With MACE-MPA-0 (machine-learned potential), we obtain for Au3Ag3Sn2 (space group Amm2) (-2.4% biaxial strain in the (001) plane) a volume of 19.4 Å³/atom.
With SevenNet-l3i5+D3(BJ) (machine-learned potential), we obtain for YSc5In2N8 (space group R3m) a bulk modulus of 192 GPa.
With PBE, we obtain for AlBN2 (space group Amm2) a calculated band gap of 2.68 eV.
With PBE, we obtain for Au2CuSn3 (space group C2/m) (uniaxially strained by +1% along [010]) a volume of 22.3 Å³/atom.
Calculations on ordered ZnS0.25Se0.5Te0.25 (space group Pmm2) (uniaxially strained by +2% along [100]) with HSE03 yield a calculated smallest direct gap of 1.908 eV.
Calculations on ordered Sn1.5Ge0.5C (space group I-4m2) (uniaxially strained by -2% along [110]) with PBE yield a volume of 20.8 Å³/atom.
Calculations on TiRuIrAl (space group P4mm) (+3.6% biaxial strain in the (110) plane) with r²SCAN yield an energy relative to the unstrained cell of 45.02 meV/atom and a mean in-plane stress, positive in tension of 13.68 GPa.
With PBE, we obtain for TiVCo2 (space group Pmm2) (on the lattice of TiTaCo2) a density of states within about 0.2 eV of the Fermi level of 1.311 states/eV per atom, a mean Fermi velocity of 2.137 10⁵ m/s, a spin polarisation near the Fermi level of 6.35 % and a largest spin moment on one atom of 0.394 μB.
With SevenNet-l3i5 (machine-learned potential), we obtain for Rb2KInF6 (space group Fm-3m) a volume of 20.1 Å³/atom. As measured, it has a volume of 18.78 Å³/atom (298 K, diffraction).
Calculations on 10H-silicon carbide (space group P3m1) (at p = 10 GPa) with PBE0@PBE yield a calculated smallest direct gap of 4.828 eV. Measurements on SiC (cubic, F-43m) at ambient pressure find a smallest direct gap of 6.0 eV (300 K).
With PBEsol, we obtain for LiCu4PAs2 (space group P4/mmm) a density of states within about 0.2 eV of the Fermi level of 0.509 states/eV per atom.
With PBEsol, we obtain for Na2Be3S4 (space group P-6m2) (+2.4% biaxial strain in the (0001) plane, other dimensions held) (remark: without LO-TO splitting) a top optical phonon of 683 cm-1.
Calculations on LiCrSSe (space group Cm) with PET-OMat-S (machine-learned potential) yield a shear modulus (Hill average) of 30.86 GPa, a Young's modulus (Hill average) of 77.56 GPa, a highest zone-centre vibration of the computed cell of 332.1 cm⁻¹, a Poisson's ratio (Hill average) of 0.257, a longitudinal speed of sound in a polycrystal of 4.792 km/s and a transverse speed of sound in a polycrystal of 2.741 km/s.
With HSEsol, we obtain for indium nitride (space group F-43m) (-1.5% isotropic strain within the (001) plane) a calculated smallest direct gap of 0.309 eV. Experiment gives unstrained InN (zincblende, F-43m) a band gap of 0.61 eV (direct).
With PBEsol, we obtain for LiNiGaCl6 (space group P-31c) (remark: not the ground state) a net moment of 0.22 μB/atom.
With PBEsol, we obtain for Cd2SO (space group P4/mmm) a lattice constant a of 3.623 Å, a lattice constant c of 5.002 Å, a density of 6.903 g/cm³ and a mean distance to the nearest neighbour of 2.501 Å.
With PBE+D3(BJ), we obtain for copper gallium sulfide (space group P4/mmm) (uniaxially strained by -2.4% along [001]) (remark: without LO-TO splitting) a top optical phonon of 373 cm-1. In experiments on unstrained CuGaS2 (chalcopyrite, I-42d), the highest zone-centre phonon is 372 cm⁻¹ (Raman spectroscopy).
Calculations on Ga2NSb (space group Pm) with PBEsol yield a mean distance from the Sb site to its 4 nearest neighbours of 2.826 Å.
With LDA+U, we obtain for ordered BaZr0.5Ti0.5O3 (space group Amm2) (uniaxially strained by +0.5% along [100]) a calculated band gap of 2.86 eV. When unstrained BaZr0.5Ti0.5O3 (alloy, Pm-3m) is measured, the band gap is 3.3 eV (diffuse reflectance).
With PET-OMat-S (machine-learned potential), we obtain for Ga2AlSb3 (space group Imm2) a volume of 30.1 Å³/atom.
Calculations on FeB-type TiSi (space group Pnma) with TPSS yield a density of states within about 0.2 eV of the Fermi level of 0.297 states/eV per atom.
Calculations on CsGaOTe (space group Pmm2) with PBE yield a density of states within about 0.2 eV of the Fermi level of 0.187 states/eV per atom and a mean Fermi velocity of 9.077 10⁵ m/s.
Calculations on CaFCl (space group P4/nmm) (+1.5% biaxial strain in (001), no Poisson relaxation) with LDA yield a mean distance to the nearest neighbour of 2.514 Å, a shortest distance from F to its first shell of neighbours of 2.313 Å and a longest distance from F to its first shell of neighbours of 2.313 Å.
With HSE06@PBE, we obtain for a free-standing 2D crystal of ordered GeS0.5Se0.5 (uniaxially strained in-plane by +2%, normal to a shortest lattice vector, remaining dimensions unchanged) an electron affinity of 3.05 eV.